Computed values

r2SCAN+U+rVV10 predicts that monoclinic vanadium(III) bromide (space group No. 15) has an average volume per atom of 28.3 A^3/atom.
r2SCAN meta-GGA predicts that orthorhombic Cu$_5$Au$_6$ (space group No. 71) has an average volume per atom of 15.3 A^3/atom.
r2SCAN+U gives cubic K$_2$NpHfO$_6$ (space group No. 225) an average volume per atom of 14.3 A^3/atom.
r2SCAN+rVV10 gives monoclinic Y$_4$GeBiSe$_2$ (space group No. 10) an average volume per atom of 26.1 A^3/atom.
r2SCAN meta-GGA predicts that rhombohedral Mg$_2$Hf$_2$Rh$_3$ (space group No. 166) has an average volume per atom of 18.1 A^3/atom.
r2SCAN meta-GGA gives monoclinic aluminium arsenate (space group No. 4) an average volume per atom of 16.4 A^3/atom. As measured, AlAsO4 (P3121) has a volume of 13.68 Å³/atom (diffraction).
r2SCAN meta-GGA predicts that FeCoAl (space group P3m1) has an average volume per atom of 11.6 A^3/atom.
r2SCAN meta-GGA gives monoclinic EuTi(PO$_4$)$_2$ (space group No. 5) an average volume per atom of 12.6 A^3/atom.
r2SCAN meta-GGA predicts that orthorhombic ScNbNi$_6$ (space group No. 25) has an average volume per atom of 12.3 A^3/atom.
r2SCAN meta-GGA gives rhombohedral Ag$_{12}$Ga$_6$Sn (space group No. 148) an average volume per atom of 17.4 A^3/atom.
r2SCAN meta-GGA gives tetragonal TaAuAl (space group No. 107) an average volume per atom of 16.5 A^3/atom.
r2SCAN meta-GGA predicts that tetragonal zirconium diantimonide (space group No. 140) has an average volume per atom of 24.4 A^3/atom. As measured, ZrSb2 (Pnnm) has a volume of 24.13 Å³/atom (diffraction).
r2SCAN meta-GGA gives monoclinic AuZn$_2$Sn (space group No. 8) an average volume per atom of 19.7 A^3/atom.
r2SCAN meta-GGA predicts that tetragonal Hf$_2$TiFe$_3$ (space group No. 123) has an average volume per atom of 14.5 A^3/atom.
r2SCAN+U+rVV10 gives monoclinic AgMnBrCl$_6$ (space group No. 5) an average volume per atom of 28.8 A^3/atom.
r2SCAN meta-GGA gives monoclinic Y$_3$IrSn$_3$ (space group No. 12) an average volume per atom of 25.0 A^3/atom.
r2SCAN meta-GGA gives tetragonal Li$_2$LaNpO$_2$Te$_2$ (space group No. 99) an average volume per atom of 21.1 A^3/atom.
r2SCAN+rVV10 gives trigonal CoN$_2$F$_2$ (space group No. 164) an average volume per atom of 13.6 A^3/atom.
r2SCAN meta-GGA gives rhombohedral Sc$_3$Ru$_4$Sn (space group No. 166) an average volume per atom of 16.3 A^3/atom.
r2SCAN meta-GGA gives trigonal ordered Rb$_{1.5}$Na$_{0.5}$CrO$_4$ (space group No. 164) an average volume per atom of 17.0 A^3/atom.
r2SCAN+rVV10 predicts that monoclinic C$_{13}$H$_{19}$ClO$_4$ (space group No. 4) has an average volume per atom of 8.7 A^3/atom.
r2SCAN meta-GGA predicts that monoclinic CaCu$_2$GaF$_8$ (space group No. 12) has an average volume per atom of 12.8 A^3/atom.
r2SCAN meta-GGA gives cubic RuIrGaSi (space group No. 216) an average volume per atom of 13.1 A^3/atom.
r2SCAN meta-GGA predicts that tetragonal SrIn$_2$Ga$_2$ (space group No. 139) has an average volume per atom of 24.7 A^3/atom.
r2SCAN meta-GGA predicts that orthorhombic La$_3$O$_2$F$_5$ (space group No. 62) has an average volume per atom of 15.4 A^3/atom.
r2SCAN+rVV10 gives tetragonal Tl$_4$InSbCl$_{12}$ (space group No. 123) an average volume per atom of 26.9 A^3/atom.
r2SCAN meta-GGA gives trigonal K$_2$Sn$_2$Ge$_2$O$_7$ (space group No. 164) an average volume per atom of 17.0 A^3/atom.
r2SCAN meta-GGA gives monoclinic YAlGeO$_5$ (space group No. 15) an average volume per atom of 11.2 A^3/atom.
r2SCAN meta-GGA predicts that hexagonal Mg$_3$Pd$_3$AgZn$_2$ (space group No. 189) has an average volume per atom of 15.7 A^3/atom.
r2SCAN meta-GGA predicts that monoclinic Pt$_2$Te (space group No. 12) has an average volume per atom of 19.3 A^3/atom.
r2SCAN meta-GGA predicts that monoclinic Mn$_2$Au$_8$Al (space group No. 12) has an average volume per atom of 16.9 A^3/atom.
r2SCAN meta-GGA gives tetragonal Hf$_2$TiPdN (space group No. 123) an average volume per atom of 15.7 A^3/atom.